First-principles data

## SrSnSe<sub>2</sub> in Cm
r²SCAN results
directionally averaged hole effective mass (harmonic mean): 0.161 m0

## hexagonal diamond silicon, (10-10) in-plane biaxial strain of +1.5%
modified Tersoff (force field) results
strain energy per atom: 6.014 meV atom⁻¹
average in-plane stress (tensile positive): 3.117 GPa

## ScMnAsO in P4/nmm, (001) in-plane biaxial strain of +1%
PBEsol+DMFT results
largest local d moment surviving at long times in the paramagnet: 3.247 μB
maximum short-time (τ = 0) d-shell moment: 3.478 μB

## NaGa4 in I4/mmm
PBEsol results
(ρλ)_c: 52.30 10⁻¹⁶ Ω m²

## TiRh2Al3 in P4/mmm, +0.75% biaxial strain in the (001) plane
PET-OMat-S (machine-learned potential) results
minimum optical phonon frequency ω<sub>min</sub> at the Γ point (imaginary modes negative): 106.7 1/cm

## CoSi<sub>2</sub>Al<sub>6</sub> in P-62m, in the CoGa<sub>2</sub>Al<sub>6</sub> lattice
HSE06 results
computed band gap: 0.00 eV

## cesium hexafluoroosmate(V) in R-3m
PBEsol results
remark: doubtful
directionally averaged hole effective mass (harmonic mean): 9.200 m0

## KGeTaO<sub>5</sub> in C2/c
MACE-MPA-0 (machine-learned potential) results
remark: without LO-TO splitting
top zone-centre optical mode: 898 1/cm

## Sr<sub>6</sub>S<sub>5</sub>Se in C2/m, (001) in-plane biaxial strain of +0.75%
PBEsol results
remark: without LO-TO splitting
top zone-centre optical mode: 233 1/cm

## Ta<sub>4</sub>Pd in Fmmm
PBEsol results
Debye temperature from elastic wave velocities: 239.6 K

## BeZn<sub>5</sub>S<sub>4</sub>Te<sub>2</sub> in Cm
PBEsol results
Debye temperature from elastic wave velocities: 304.7 K
directionally averaged hole effective mass (harmonic mean): 0.450 m0

## barium disilicide in P6/mmm
PET-OMAD-S (machine-learned potential) results
structural energy difference relative to the P-3m1 form: 20.59 meV atom⁻¹

## CsAgCl2 in P4/nmm
PBEsol results
computed band gap: 2.17 eV
measured: CsAgCl2 (Cmcm): optical gap = 4.17 eV (powder, UV-vis spectrum)

## strontium hafnate in R-3, (0001) in-plane biaxial strain of -1%
r²SCAN results
relative change in the (0001) interplanar spacing: 0.904 %

## Pb<sub>4</sub>CdS<sub>5</sub> in I4
r²SCAN results
atomic volume: 25.5 Å3/atom

## K<sub>3</sub>NaC<sub>4</sub>N<sub>4</sub> in Fmm2
vdW-DF3-opt1 results
remark: doubtful
directionally averaged hole effective mass (harmonic mean): 4.380 m0

## RuNiAgAl2 in I4mm, +0.75% biaxial strain in the (001) plane
r²SCAN results
lattice constant a: 3.007 Å
lattice parameter c: 15.13 Å
mass per unit volume: 7.807 g/cm3
avg. NN distance r<sub>NN</sub>: 2.549 Å
smallest first-neighbour distance of ruthenium: 2.519 Å
longest center-to-vertex distance in the Ru coordination polyhedron: 3.091 Å

## AgScGeO4 in I-4, tetragonal
r2SCAN+D3(BJ) results
remark: doubtful: it includes the strain energy of another functional's geometry
formation enthalpy: -2.08 eV per atom

## Hf<sub>3</sub>CP<sub>2</sub> in Immm
PBEsol results
minimum optical phonon frequency ω<sub>min</sub> at the Γ point (imaginary modes negative): 80.23 1/cm

## 6H-cadmium(II) iodide in P3m1
PET-OMAD-S+D3(BJ) (machine-learned potential) results
minimum optical phonon frequency ω<sub>min</sub> at the Γ point (imaginary modes negative): 18.33 1/cm

## RbBaF3 in R3c
LAK results
remark: doubtful: it includes the strain energy of another functional's geometry
formation enthalpy: -3.67 eV per atom

## Sn<sub>3</sub>SeS<sub>5</sub> in P3m1
r2SCAN+D3(BJ) results
atomic volume: 23.5 Å3/atom

## Hg<sub>2</sub>ZnSeTe<sub>2</sub> in Imm2, under 1.5 GPa
Stillinger-Weber (force field) results
minimum optical phonon frequency ω<sub>min</sub> at the Γ point (imaginary modes negative): 46.88 1/cm

## Hg<sub>2</sub>SeTe in Pmc2<sub>1</sub>
PBEsol results
remark: doubtful
atomic volume: 31.6 Å3/atom